monoclinic Ca$_{5}$B$_{3}$O$_{9}$F (Cm) (+0.75% uniaxial strain parallel to [010]) was studied in r2SCAN+D3(BJ), where its theoretical minimum direct band gap equals 4.901 eV.
ε-InSe (P-6m2) (+1.2% biaxial strain in the (0001) plane) was studied in rev-vdW-DF2, where its theoretical bandgap equals 0.00 eV. Measurements on unstrained InSe (P-6m2) find a band gap of 1.31 eV (4 K, near-band-edge photoluminescence peak).
Within LAK, trigonal GaBNP (P3m1) (-3.6% (0001) biaxial strain) is found to have an average volume per atom of 11.3 Å³/atom.
Within mBJ, B2Al2NP3 (C2) is found to have a direction-averaged hole mass m$_{h}$ (harmonic mean) of 0.389 m₀.
monoclinic AlGa$_{2}$PAs$_{2}$ (Cm) was studied in r²SCAN, where its theoretical minimum direct band gap equals 1.826 eV.
Within rSCAN, MgCd2Se3 (P63mc) is found to have an average volume per atom of 28.0 Å³/atom.
Within HSE06, rock-salt boron nitride is found to have a theoretical density of 3.953 g/cm^3, a mean nearest-neighbour distance of 1.734 angstrom, a cell length a of 3.468 angstrom and an average of the 6 shortest interatomic distances from the B site of 1.734 angstrom. Measurements on BN (phase not stated) find a density of 2.2 g/cm³ (vapour-deposited, anisotropic).
Within HSE06, triclinic Ba$_{3}$As$_{3}$P$_{3}$N$_{8}$O$_{6}$ (P1) is found to have a theoretical density of 4.818 g/cm^3, a mean nearest-neighbour distance of 1.772 angstrom, a cell length a of 6.466 angstrom, a b-axis lattice constant of 7.537 angstrom, a c-axis length of 7.593 angstrom and an average distance from P to its 4 nearest neighbors of 1.614 angstrom.
Within HSE06, tetragonal Co$_{2}$CdP$_{2}$ (I4/mmm) (-0.75% (100) biaxial strain) (remark: without LO-TO splitting) is found to have an ω$_{max}$(Γ) of 531 cm-1.
Within PBEsol on HSE06 bands with spin–orbit coupling, alpha-MgLiP is found to have a directionally averaged electron mobility at room temperature of 271.1 cm²/Vs and an orientation-averaged mobility of holes at room temperature of 48.44 cm²/Vs.
trigonal RhLiKRbH$_{6}$ (P3m1) was studied in HISS+SOC, where its theoretical bandgap equals 5.08 eV.
orthorhombic ZnMgO$_{2}$ (Cmmm) was studied in PBEsol, where its average volume per atom equals 12.4 Å³/atom.
orthorhombic Al$_{5}$PAs$_{3}$Sb (Imm2) was studied in PBEsol, where its polycrystalline transverse sound velocity equals 3.230 km s⁻¹ and its Debye characteristic temperature from elastic data equals 373.7 K.
monoclinic ZnCu$_{2}$GeSe$_{2}$S$_{2}$ (C2) was studied in r²SCAN, where its formation energy per atom equals -0.50 eV/atom.
monoclinic sulfur dioxide (P2$_{1}$) was studied in LDA (remark: doubtful: it relaxed to a cell whose proportions differ from the given one's by over 8%), where its average volume per atom equals 14.9 Å³/atom. In the lab, SO2 (Aea2) shows a volume of 18.45 Å³/atom (143 K, diffraction).
Within r²SCAN, orthorhombic In$_{4}$S$_{4}$TeSe (Imm2) is found to have an average electron effective mass of 0.26 m₀.
Within PBEsol, tetragonal Ag$_{2}$Ti (I4/mmm) is found to have a lowest optical phonon frequency at Γ (imaginary shown as negative) of 155.6 cm-1.
orthorhombic Ca$_{4}$SiGeO$_{8}$ (F222) was studied in PBEsol, where its average volume per atom equals 13.4 Å³/atom.
trigonal Zn$_{2}$SeTe (P3m1) (at p = 2 GPa) was studied in RS-DDH, where its theoretical minimum direct band gap equals 1.556 eV. In experiments on ZnSe0.5Te0.5 (alloy, F-43m) at ambient pressure, the band gap is 2.3 eV.
Within r2SCAN+D4, rhombohedral ZnNaSeH (R-3m) is found to have a lowest optical phonon frequency at Γ (imaginary shown as negative) of 52.39 cm-1, an average high-frequency dielectric constant of 4.619, a zero-frequency electronic refractive index (directional average) of 2.149 and an optical birefringence (extraordinary minus ordinary) of -0.261.
tetragonal CaAgCsH$_{4}$ (I4mm) was studied in PBEsol, where its average volume per atom equals 19.0 Å³/atom.
orthorhombic Fe$_{8}$SbAs$_{2}$P (Imm2) was studied in PBEsol, where its DOS near E$_{F}$ (about ±0.4 eV) equals 0.962 states/eV per atom, its spin polarization around the Fermi energy equals -49.35 %, its highest Γ-point phonon frequency of the simulation cell equals 388.5 cm-1, its largest single-site spin moment (m$_{max}$) equals 2.436 μB and its enthalpy of mixing ΔH$_{mix}$ from the Imma end members Fe$_{4}$SbAs and Fe$_{4}$AsP equals 35.26 meV atom⁻¹.
Within r²SCAN, CoPt3O6 (Cmmm) (at 4 GPa) (remark: not the ground state) is found to have an average volume per atom of 10.9 Å³/atom.
Within LDA, FeB-type MnB (Pnma) (+2% biaxial strain in the (100) plane) is found to have a magnetization M of 0.98 Bohr magnetons per atom. Experimentally, unstrained MnB (Pnma) has a saturation moment per atom of 0.96 μB (extrapolated to 0 K).